Calculated properties

## cinnabar (HgS) (P3221)
HSE06+D3 results
volume: 23.0 Å³ per atom
observed: volume 23.55 Å³/atom (diffraction)

## HgTe (F-43m)
r2SCAN+rVV10 results
remark: only rough, in a semimetal
ratio of the second-largest to the largest principal plasma energy: 1

## Li2SiF6 (P312)
r2SCAN meta-GGA results
remark: without LO-TO splitting
highest Γ-point phonon frequency: 721 cm⁻¹

## CdCaPI (P63mc)
r2SCAN meta-GGA results
volume: 29.3 Å³ per atom

## Rh5Y (P6/mmm)
r2SCAN meta-GGA results
mass density: 10.04 g/cc
decomposition energy (negative if stable): 79 meV atom⁻¹
cohesive energy per atom: 5.54 eV per atom
density of states at the Fermi level: 1.16 per eV per atom

## GaMg4Sr (Cmcm)
r2SCAN meta-GGA results
formation energy from the elements: -0.19 eV per atom

## RbS3 (C2)
DD-r2SCANH with spin-orbit coupling results
calculated energy band gap: 3.32 eV

## InNaTe2 (R-3m)
r2SCAN+rVV10 results
volume: 29.7 Å³ per atom
observed: InNaTe2 (I4/mcm): volume 31.53 Å³/atom (diffraction)

## lead(II) iodide (P21/m)
r2SCAN+rVV10 results
mass density: 6.30 g/cc
decomposition energy (negative if stable): 18 meV atom⁻¹
cohesive energy per atom: 2.72 eV per atom
observed: PbI2 (P-3m1): density 6.2 g/cm³ (300 K), cohesive energy 139.7 kcal/mol

## Nb2Ti (P-3m1)
r2SCAN meta-GGA results
mass density: 7.28 g/cc
decomposition energy (negative if stable): 30 meV atom⁻¹
cohesive energy per atom: 5.82 eV per atom
density of states at the Fermi level: 1.35 per eV per atom

## cadmium diphosphide (Pna21)
r2SCAN with independent particles and r2SCAN's gap, where absorption reaches 1 per μm results
remark: by direct transitions alone, 0.35 eV above the indirect gap
absorption onset (α = 1 μm⁻¹): 1.98 eV

## LaPaO4 (R-3m)
r2SCAN+rVV10 results
mass density: 8.55 g/cc
decomposition energy (negative if stable): -152 meV atom⁻¹
cohesive energy per atom: 7.75 eV per atom

## rhombohedral sodium niobate (R3c)
r2SCAN+rVV10 results
min ω_opt(Γ): 100 cm⁻¹
wavenumber of the highest vibrational mode at the Brillouin zone center with TO–LO splitting: 921 cm⁻¹

## Tl2PdLi (Fm-3m)
DFT (PBEsol) results
logarithmic average phonon frequency ω_log with spin-orbit coupling: 6.5 meV
clean-limit London penetration depth with spin-orbit coupling: 36 nm
intrinsic coherence length ξ0 (SOC included): 722 nm
relative width of the superconducting gap distribution on the Fermi surface (SOC included): 17 %
λ⟨ω²⟩ with SOC: 71 meV²

## MnOs (P4/mmm)
DFT (PBEsol) results
volume: 12.6 Å³ per atom

## InTi (P4/mmm)
r2SCAN meta-GGA results
mass density: 7.13 g/cc
density of states at the Fermi level: 0.69 per eV per atom

## NaHoIn7 (P4/mmm)
r2SCAN meta-GGA results
volume: 26.9 Å³ per atom

## Au2Cs2P2S6 (C2/m)
r2SCAN+rVV10 results
magnetic moment: 0.00 μB per atom

## Y3SeI2 (R-3m)
r2SCAN+rVV10 results
energy width of the hyperbolic regime: 0.00 eV
C* (CIE L*C*h): 13
lightness L*: 83
CIELAB a*: -6
colour coordinate b*: 11
plasma energy (minimum over polarisation directions): 3.64 eV

## BaHAsO3 (P21/m)
r2SCAN meta-GGA results
static dielectric constant: 12.0

## LiZn2 (I41/amd)
r2SCAN meta-GGA results
volume: 13.8 Å³ per atom

## NbLi2OCl4 (C2/m)
derived from perturbation theory for the dielectric response (r2SCAN) results
maximum refractive index n over all polarization directions: 2.13
largest principal value of Z*(Nb): 10.14 e

## ZrRbS2F (P21/m)
HSE06 hybrid DFT results
calculated minimum vertical gap between the valence and conduction bands: 2.64 eV

## Be2Zr3C4 (R-3m)
r2SCAN+rVV10 results
volume: 11.0 Å³ per atom